First-principles data

Compound & Symmetry & System & Theory & Remark & Result & lab value \\
\hline
Al1 As1 Ga1 N1 & P3m1, #156 & (11-20) face, d_slab = 3.6 Å & PW91 & - & electron affinity 3.06 eV & - \\
WMoSeSTe2 & P3m1 & neutral Mo vacancy (next to 3 Se and 3 Te), 36-atom cell, from the pure elements & SevenNet-l3i5 (machine-learned potential) & doubtful: it includes the strain energy of another functional's geometry & formation energy E_f 2.48 eV & - \\
delafossite AgInO₂ & - & (11-20) face, d_slab = 4.9 Å & GGA-PBEsol & - & computed minimum direct energy gap 0.656 eV & bulk AgInO2 (3-layer polytype, R-3m): smallest direct gap = 3.0 eV (powder, diffuse reflectance) \\
Cd1 Hg1 Te3 Zn1 & Imm2, #44 & (010) face, d_slab = 6.7 Å & GGA-PBE & - & VBM depth below vacuum 5.00 eV & - \\
Au & - & (110)-oriented film, thickness t ≈ 13 Å & GGA-PBE & - & computed band gap Eg 0.00 eV & - \\
Ge1 S4 Sn1 & I4₁/a, #88 & substitutional aluminum on the germanium site, 1 out of 10 & revPBE+D3(BJ) & doubtful & total spin moment per cell 0.001 μ_B; maximum local spin moment 0.000 μ_B & - \\
Mg3 O4 Zn1 & Pm, #6 & - & HSE06@PBE & - & computed band gap Eg 4.38 eV & - \\
wurtzite AlP & P6₃mc, #186 & (10-10) face, d_slab = 13.5 Å & GGA-PBE & - & electron affinity 3.92 eV & - \\